HgZn₄Te₅ in No. 119 was studied in HSE06 hybrid DFT, where its mean atomic volume equals 30 A^3/atom.

Within r2SCAN meta-GGA, KMgCuSe₂ in No. 13 is found to have a mean atomic volume of 26 A^3/atom.

Within DFT-LDA, CuSnSb in P3m1 is found to have a mean atomic volume of 22 A^3/atom.

Within PET-OMat-S (machine-learned potential), In5PAs3Sb in Imm2 is found to have a mean atomic volume of 30 A^3/atom.

Within HSE06 hybrid DFT, BaNiZnGe₂ in No. 22 is found to have a mean atomic volume of 20 A^3/atom.

Experiment gives VPt (P4/mmm) a volume of 14.08 Å³/atom (diffraction). Within MEAM (force field), B19 VPt in Pmma is found to have a mean atomic volume of 14 A^3/atom.

Within r2SCAN meta-GGA, TiNbMoAl₂ in No. 2 is found to have a mean atomic volume of 16 A^3/atom.

BiSbSSeTe in No. 12 was studied in rev-vdW-DF2, where its mean atomic volume equals 29 A^3/atom.